RPBE gives Al₂PtCo in No. 123 (biaxial ε∥ = -1%, (001) plane) a net magnetic moment of 0.20 μB/atom.
r²SCAN predicts that D019 Fe3Sn in P63/mmc has a net magnetic moment of 1.97 μB/atom. Experimentally, Fe3Sn (P63/mmc) has a saturation moment per atom of 1.7 μB (single crystal, 2 K, SQUID magnetometry).
PW91 predicts that YFeAsS in No. 129 (ferromagnetic order) has a net magnetic moment of 0.47 μB/atom.
PBEsol gives rutile vanadium(IV) oxide (ferromagnetic (110) planes stacked antiferromagnetically) a net magnetic moment of 0.00 μB/atom.